Crystal, Space group, Case, Method, Mean atomic volume [Å³ per atom], observed
HfPtS₄, #10, -, PBE+D3(BJ), 19.8, -
Ru₂MnPt₃Ni₂, #65, -, PET-OMat-S (machine-learned potential), 13.6, -
ordered Si₀.₅Sn₀.₅, #15, (001) in-plane biaxial strain of -1%, GGA-PBE, 27.1, -
InC, #225, -, MACE-MPA-0 (machine-learned potential), 14.4, -
delafossite CuTaN2, R-3m, -, LAK, 12.8, "volume 12.38 Å³/atom (293 K, diffraction)"
PbSnO₃, #87, (001) in-plane biaxial strain of -1%, GGA-PBEsol, 16.8, unstrained PbSnO3 (Fd-3m): volume 15.39 Å³/atom (diffraction)
HfTi₅N₆, #2, (100) in-plane biaxial strain of +1.2%, r²SCAN, 10.1, -
CsAgO, #139, initialized in the I4/m phase, GGA-PBE, 28.5, volume 26.96 Å³/atom (diffraction)
Y₂Sc₃N₅, #12, -, MACE-MPA-0 (machine-learned potential), 12.9, -
CdFe2Al2O7, C2/c, -, PBE+U, 13.5, -
TiSi2O6, C222, -, GGA-PBE, 16.1, -
CuRh₂N₂Cl₂, #160, (11-20) in-plane biaxial strain of +1.5%, PET-OMAD-S (machine-learned potential), 14.0, -
MgO, P42/mnm, +1% uniaxial strain along [001], rigid-ion Morse (force field), 12.6, unstrained MgO (Fm-3m): volume 9.34 Å³/atom (diffraction)
Cd₃MnSe₄, #25, -, GGA-PBEsol, 26.9, -
RuNi₃Ge₃Si, #6, (001) in-plane biaxial strain of +1.2%, GGA-PBEsol, 13.4, -
KFeCr₂O₈, #12, (001) in-plane biaxial strain of -2%, GGA-PBE, 15.7, -